[r2SCAN] N2PbZr (space group No. 122): hole conductivity effective mass (directional harmonic mean) = 0.689 m_0
[r2SCAN] SbNO (space group I212121): hole conductivity effective mass (directional harmonic mean) = 3.088 m_0
[SG4] C3H9IPb (space group P21/m) (remark: doubtful): hole conductivity effective mass (directional harmonic mean) = 3.323 m_0
[HSE06] BaHfS4Sr (space group No. 65) (remark: doubtful): hole conductivity effective mass (directional harmonic mean) = 0.813 m_0
[SG4] ordered ZnSe0.25Te0.5S0.25 (space group No. 8), +1.6% uniaxial strain along [001], other dimensions held: hole conductivity effective mass (directional harmonic mean) = 0.250 m_0, energy relative to the unstrained structure = 1.525 meV/atom, uniaxial stress σ (positive in tension) = 1.432 GPa
[r2SCAN] In4P4SeZn (space group No. 160): hole conductivity effective mass (directional harmonic mean) = 0.214 m_0
[r²SCAN+D3(BJ)] ScOI (space group Pmmn): hole conductivity effective mass (directional harmonic mean) = 0.903 m_0, G_VRH = 24.09 GPa, Hill-averaged Young's modulus = 59.42 GPa, Voigt-Reuss-Hill Poisson ratio ν_VRH = 0.233
[PBEsol] HfKO6TiY (space group No. 216) (remark: doubtful): hole conductivity effective mass (directional harmonic mean) = 1.199 m_0
[r2SCAN] ordered Hg0.5Zn0.5S0.75Se0.25 (space group No. 160): hole conductivity effective mass (directional harmonic mean) = 0.216 m_0
[r²SCAN+D3(BJ)-ATM] C2Cl16Si6 (space group P-1), at 4.5 GPa (remark: doubtful): hole conductivity effective mass (directional harmonic mean) = 2.404 m_0
[rVV10] C3H5N3O8 (space group No. 36), at 8 GPa: hole conductivity effective mass (directional harmonic mean) = 3.802 m_0
[optB88-vdW] H4O2SSeSi2 (space group No. 7): hole conductivity effective mass (directional harmonic mean) = 3.115 m_0
[mBEEF] InSbF6 (space group R-3), on the lattice of InAsF6 (remark: doubtful): hole conductivity effective mass (directional harmonic mean) = 4.328 m_0
[r²SCAN+D3(BJ)] C6H8N2O2 (space group P21/c), +1.2% biaxial strain in the (001) plane: hole conductivity effective mass (directional harmonic mean) = 2.896 m_0
[r²SCAN+SOC] Lu8O8H7F (space group R3m), at 15 GPa: hole conductivity effective mass (directional harmonic mean) = 1.340 m_0
[PBEsol] ordered Hg0.25Zn0.75S (space group No. 156), +2% biaxial strain in the (0001) plane, other dimensions held: hole conductivity effective mass (directional harmonic mean) = 0.362 m_0, energy relative to the unstrained structure = 7.903 meV/atom, mean in-plane stress σ∥ (positive = tensile) = 2.949 GPa
[MS2] KMg4Sb3 (space group No. 166): hole conductivity effective mass (directional harmonic mean) = 0.314 m_0
[r²SCAN+rVV10] CaC2 (calcium carbide) (space group No. 2): hole conductivity effective mass (directional harmonic mean) = 2.677 m_0
[GLLB-SC] orthorhombic iron disilicide, -3% biaxial strain in the (010) plane: hole conductivity effective mass (directional harmonic mean) = 0.276 m_0; vs measured: unstrained FeSi2 (Cmce): hole mass = 0.9 m_e (multi-band fit to Udono's measured conductivity)
[PBEsol] BCaLiN2 (space group No. 119) (remark: doubtful): hole conductivity effective mass (directional harmonic mean) = 3.174 m_0
[rev-vdW-DF2] B2PN (space group Amm2) (remark: doubtful: the gap is so narrow that the bands may be inverted): hole conductivity effective mass (directional harmonic mean) = 0.547 m_0
[optB88-vdW] SnC (tin carbide) (space group No. 186), +0.8% uniaxial strain along [11-20]: hole conductivity effective mass (directional harmonic mean) = 0.256 m_0, energy relative to the unstrained structure = 0.718 meV/atom, uniaxial stress σ (positive in tension) = 1.726 GPa
[PBEsol] ClCsF2 (space group No. 194) (remark: doubtful): hole conductivity effective mass (directional harmonic mean) = 4.023 m_0
[PBEsol] Ge2O7Pb2Zn (space group No. 113), on the lattice of Ca2ZnGe2O7: hole conductivity effective mass (directional harmonic mean) = 2.749 m_0
[r²SCAN+rVV10] GeO6Sn2Zn3 (space group No. 99): hole conductivity effective mass (directional harmonic mean) = 0.873 m_0
[r²SCAN+D3(BJ)] Ga2Se2Te (space group No. 109), +1.5% biaxial strain in the (001) plane (remark: doubtful): hole conductivity effective mass (directional harmonic mean) = 0.544 m_0
[PBEsol] Al6PAs2Sb3 (space group Cm) (remark: doubtful: it relaxed to a cell whose proportions differ from the given one's by over 8%): hole conductivity effective mass (directional harmonic mean) = 0.230 m_0
[GLLB-SC] cotunnite hafnium oxide (space group No. 62): hole conductivity effective mass (directional harmonic mean) = 1.249 m_0
[r²SCAN+D3(BJ)] ordered Ga0.5Al0.5Te0.125Se0.875 (space group No. 156), +1.5% biaxial strain in the (0001) plane: hole conductivity effective mass (directional harmonic mean) = 0.391 m_0, energy relative to the unstrained structure = 4.076 meV/atom, mean in-plane stress σ∥ (positive = tensile) = 1.725 GPa
[mTASK] Ag3P11 (space group Cm), -1.5% biaxial strain in the (001) plane: hole conductivity effective mass (directional harmonic mean) = 0.338 m_0
[TPSS] ZrGe2O6 (space group P-31m) (remark: doubtful): hole conductivity effective mass (directional harmonic mean) = 1.949 m_0
[r2SCAN] lithium niobate-type zinc metagermanate, at 1.5 GPa: hole conductivity effective mass (directional harmonic mean) = 2.456 m_0